Simulation summary

1. cubic iron diselenide, temperature: 300: Boltzmann equation in r²SCAN mean lattice thermal conductivity in r2SCAN at 300 K 19.6 W/(m K), lattice thermal conductivity in its worst direction at 300 K by the Boltzmann equation in r2SCAN 19.60 W/(m K), ratio of the best direction's lattice thermal conductivity to the worst's at 300 K by the Boltzmann equation in r2SCAN 1.00, mean width of the phonons, as a share of their frequency, at 300 K by the Boltzmann equation in r2SCAN 0.20 %, share of the lattice thermal conductivity that is tunnelling between modes at 300 K by the Boltzmann equation in r2SCAN 2.00 %; vs measured: FeSe2 (Pnnm): thermal conductivity 7.96 W/(m K) (polycrystal, 99.7% dense, 300 K, less the electrons' part, laser flash)
2. TaNiAl (F-43m), temperature: 300: Boltzmann equation in r²SCAN mean lattice thermal conductivity in r2SCAN at 300 K 40.6 W/(m K), lattice thermal conductivity in its worst direction at 300 K by the Boltzmann equation in r2SCAN 40.60 W/(m K), ratio of the best direction's lattice thermal conductivity to the worst's at 300 K by the Boltzmann equation in r2SCAN 1.00, mean width of the phonons, as a share of their frequency, at 300 K by the Boltzmann equation in r2SCAN 0.82 %, share of the lattice thermal conductivity that is tunnelling between modes at 300 K by the Boltzmann equation in r2SCAN 0.14 %
3. BeGeP₂ (I-42d), temperature: 300: Boltzmann equation in r²SCAN mean lattice thermal conductivity in r2SCAN at 300 K 67.7 W/(m K), lattice thermal conductivity in its worst direction at 300 K by the Boltzmann equation in r2SCAN 66.60 W/(m K), ratio of the best direction's lattice thermal conductivity to the worst's at 300 K by the Boltzmann equation in r2SCAN 1.05, mean width of the phonons, as a share of their frequency, at 300 K by the Boltzmann equation in r2SCAN 0.21 %, share of the lattice thermal conductivity that is tunnelling between modes at 300 K by the Boltzmann equation in r2SCAN 0.37 %
4. potassium sodium lithium silicide K₅Na₂LiSi₈ (P2₁), temperature: 300: Boltzmann equation in r²SCAN mean lattice thermal conductivity in r2SCAN at 300 K 0.43 W/(m K), lattice thermal conductivity in its worst direction at 300 K by the Boltzmann equation in r2SCAN 0.37 W/(m K), ratio of the best direction's lattice thermal conductivity to the worst's at 300 K by the Boltzmann equation in r2SCAN 1.31, mean width of the phonons, as a share of their frequency, at 300 K by the Boltzmann equation in r2SCAN 6.00 %, share of the lattice thermal conductivity that is tunnelling between modes at 300 K by the Boltzmann equation in r2SCAN 59.00 %